When tetragonal S2Se2TeZn5 (space group I-4m2) is calculated with PET-OMAD-S+D3(BJ) (machine-learned potential), the formation energy is -0.63 eV atom⁻¹.

We ran PBE on orthorhombic Ni17Si8Sm5 (space group Amm2) and found that its formation energy is -0.65 eV atom⁻¹.

We ran PBE on monoclinic Al2B3P5 (space group C2) and found that its mean radius of the first coordination shell around the phosphorus site is 2.019 Å.

When orthorhombic ordered Sn0.5Si0.5O2 (space group Ima2) is calculated with PBE, the V/N is 24.0 Å^3/atom.

When a sheet of TaWS2Te2 is calculated with r²SCAN, the length of lattice vector a is 3.458 Å, the length of lattice vector b is 6.000 Å, the mean nearest-neighbour (NN) spacing is 2.535 Å and the thickness between the outermost atoms is 3.357 Å.

We ran SevenNet-l3i5+D3(BJ) (machine-learned potential) on monoclinic In6SSe4Te (space group Cm) ((001)-plane biaxial strain: -1.2%) and found that its strain energy per atom is 1.235 meV/atom and its mean in-plane stress (negative in compression) is -0.607 GPa.

When cubic O6SnSr2Ti (space group Fm-3m) (uniaxially strained by +2.4% along [110], zero transverse strain) is calculated with PBEsol, the calculated minimum direct band gap is 3.045 eV.

We ran rev-vdW-DF2 on rhombohedral ferrous chloride (space group R-3m) ((0001)-plane biaxial strain: +1.5%) and found that its lattice strain Δd/d0 of the (0001) planes is -0.982 %.

We ran r²SCAN on monoclinic tungsten diphosphide (uniaxially strained by +1.2% along [001]) and found that its DOS within ~0.2 eV of EF is 0.252 states/eV per atom, its strain energy per atom is 1.992 meV/atom and its uniaxial stress σ (positive in tension) is 3.795 GPa.

When rhombohedral HfN8Si5 (space group R-3m) is calculated with GFN1-xTB (tight binding) (remark: doubtful), the electron band mass is 2.84 mₑ.

When cubic Cl6Rb2W (space group Fm-3m) (at the lattice parameters of Rb2WBr6) is calculated with PBEsol, the DOS within ~0.2 eV of EF is 1.367 states/eV per atom, the isotropic shear modulus μ (Hill approximation) is 3.25 GPa, the aggregate Young's modulus Y (VRH) is 7.44 GPa, the c11 is 7.96 GPa, the c12 is 1.25 GPa and the c44 is 3.18 GPa.

When monoclinic CoGe2MnO6 (space group C2/c) is calculated with PBE+U, the V/N is 11.9 Å^3/atom.

We ran PBEsol on a sheet of CrTaTe4 and found that its calculated energy gap is 0.00 eV.

We ran GLLB-SC on trigonal PbSSeZn (space group P3m1) and found that its orientationally averaged effective hole mass (harmonic average) is 0.385 mₑ.

We ran PBE+U on monoclinic Na2NiO4Si (space group Pc) and found that its length of lattice vector a is 5.299 Å, its length of lattice vector b is 5.689 Å, its c is 8.694 Å and its lattice angle β of the conventional cell is 127.4 degrees.

When tetragonal ordered Hf0.2Zr0.8O2 (space group I4/m) (+1.5% biaxial strain in (100), no Poisson relaxation) is calculated with SevenNet-l3i5 (machine-learned potential) (remark: without LO-TO splitting), the highest Γ-point phonon frequency is 605 cm^-1.

When tetragonal CaMgN4Ta2 (space group I-4m2) is calculated with PET-OMat-S (machine-learned potential) (remark: without LO-TO splitting), the highest Γ-point phonon frequency is 677 cm^-1.

When rhombohedral B3Ca3LiMgN6 (space group R-3m) (+3.6% biaxial strain in (0001), no Poisson relaxation) is calculated with PBEsol, the lowest zone-centre optic mode frequency (negative when imaginary) is 80.92 cm^-1, the ε∞ (isotropic average) is 4.504, the zero-frequency electronic refractive index (directional average) is 2.122 and the extraordinary minus ordinary refractive index is -0.034.

When orthorhombic Ge2IrPt (space group Pmc21) ((010)-plane biaxial strain: -2.4%) is calculated with PBE, the length of lattice vector a is 3.635 Å, the length of lattice vector b is 6.442 Å, the c is 5.471 Å, the density ρ is 13.81 g/cm^3, the mean nearest-neighbour (NN) spacing is 2.480 Å and the shortest Ge nearest-neighbour distance is 2.473 Å.

When cubic silica (space group P213) is calculated with non-SCC DFTB (tight binding), the V/N is 14.1 Å^3/atom. In the lab, it shows a volume of 15.29 Å³/atom (diffraction).

We ran RPBE on rhombohedral ordered In0.5Ga0.5As (space group R-3m) and found that its DOS within ~0.2 eV of EF is 0.551 states/eV per atom.

We ran PW91 on YPtBi (space group F-43m) (+1.6% uniaxial strain along [001]) (remark: without LO-TO splitting) and found that its highest Γ-point phonon frequency is 154 cm^-1.

When Pd2TeSeS2 (space group Pc) (+3.6% uniaxial strain along [001]) is calculated with LAK, the calculated minimum direct band gap is 1.328 eV.

When trigonal C4Nb3Ru2Ta3 (space group P-3m1) (uniaxially strained by +1% along [1-100]) is calculated with PBE, the V/N is 13.2 Å^3/atom.

We ran PBE on rhombohedral Al3O6Y (space group R3) and found that its formation energy is -3.08 eV atom⁻¹.

When monoclinic Al5InP6 (space group Cm) is calculated with PET-OMAD-S (machine-learned potential), the formation energy is -0.50 eV atom⁻¹.

When ScIn2N3 (space group Cmc21) (-0.5% uniaxial strain along [001]) is calculated with LDA, the calculated minimum direct band gap is 1.667 eV.

We ran PBE on cubic Ca3NbO4 (space group Pm-3m) (remark: doubtful: it includes the strain energy of another functional's geometry) and found that its formation energy is -2.37 eV atom⁻¹.

When rhombohedral Bi2S3Sb2Te3 (space group R3m) is calculated with LDA, the incompressibility is 44 GPa.

We ran PET-OMat-S (machine-learned potential) on hexagonal CNa6Te (space group P-6m2) and found that its lowest zone-centre optic mode frequency (negative when imaginary) is -84.77 cm^-1.

We ran MACE-MPA-0 (machine-learned potential) on orthorhombic Co4Fe3Mn5 (space group Pmmm) and found that its lowest zone-centre optic mode frequency (negative when imaginary) is 97.43 cm^-1.

When tetragonal Ca2CdNiO6 (space group P4/mmm) is calculated with SevenNet-l3i5 (machine-learned potential), the lowest zone-centre optic mode frequency (negative when imaginary) is -205.4 cm^-1.